DFT results

InAuO (P4/mmm) by MACE-MPA-0 (machine-learned potential) (remark: without LO-TO splitting) → top zone-centre optical mode 277 cm⁻¹
AlN (aluminum nitride) by PBE+D3 (remark: without LO-TO splitting) → top zone-centre optical mode 720 cm⁻¹ [experiment: AlN (F-43m): highest zone-centre phonon = 646 cm⁻¹ (film, infrared spectroscopic ellipsometry)]
ReCrO4 (Immm) by MACE-MPA-0 (machine-learned potential) (remark: without LO-TO splitting) → top zone-centre optical mode 817 cm⁻¹
MgSnP2 (magnesium tin phosphide) (P3m1, No. 156) by revPBE (remark: without LO-TO splitting) → top zone-centre optical mode 377 cm⁻¹
CaCdAsBr (Pmm2), at 2 GPa by DFT-PBE (remark: without LO-TO splitting) → top zone-centre optical mode 201 cm⁻¹
ordered Ge0.75Si0.25 (P6_3mc, No. 186), +1.5% [0001]/[1-100] shear strain by PET-MAD-S 1.6 (machine-learned potential) (remark: without LO-TO splitting) → top zone-centre optical mode 392 cm⁻¹
sylvanite AuAgTe4, uniaxial strain ε = +1.5% along [010] by PET-OMAD-S+D3(BJ) (machine-learned potential) (remark: doubtful: it relaxed to a cell whose proportions differ from the given one's by over 8%; without LO-TO splitting) → top zone-centre optical mode 152 cm⁻¹ [experiment: unstrained AuAgTe4 (P2/c): highest zone-centre phonon = 158 cm⁻¹ (300 K, polarized Raman)]
Zn6WO8 (zinc tungsten oxide) (Fm-3m, No. 225) by PBE+U (remark: without LO-TO splitting) → top zone-centre optical mode 586 cm⁻¹
B3N2P (Imm2, No. 44), +3% [001]/[100] shear strain by DFT-PBE (remark: without LO-TO splitting) → top zone-centre optical mode 986 cm⁻¹
gray selenium by DFT (LDA) (remark: doubtful: it relaxed to a cell whose proportions differ from the given one's by over 8%; without LO-TO splitting) → top zone-centre optical mode 198 cm⁻¹ [experiment: highest zone-centre phonon = 237 cm⁻¹ (trigonal selenium, single crystal, A1, Raman)]
ScYO3 (scandium yttrium oxide) (P3m1, No. 156) by DFT (LDA) (remark: without LO-TO splitting) → top zone-centre optical mode 571 cm⁻¹
BN (boron nitride) (P-6m2, No. 187) by rev-vdW-DF2 (remark: without LO-TO splitting) → top zone-centre optical mode 1345 cm⁻¹ [experiment: BN (hexagonal, AA' stacking, P63/mmc): highest zone-centre phonon = 1367 cm⁻¹ (infrared spectroscopy)]